Simulation summary

PET-MAD-S 1.6 (machine-learned potential) run on B20 CoSi [P213] finished: Voigt–Reuss–Hill shear modulus = 120.1 GPa, Young's modulus E in the Hill approximation = 303.2 GPa, C11 = 369.4 GPa, C12 = 134.5 GPa, C44 = 121.9 GPa, νH = 0.263; vs expt.: C11 345.3 GPa (single crystal, 300 K), C12 133.2 GPa (single crystal, 6.5 K, sound velocities), C44 115.9 GPa (single crystal, 300 K)
DFT-PBEsol run on ordered HgS₀.₅Se₀.₅ [R3m] finished: lowest zone-centre optic mode frequency (negative when imaginary) = 22.20 cm-1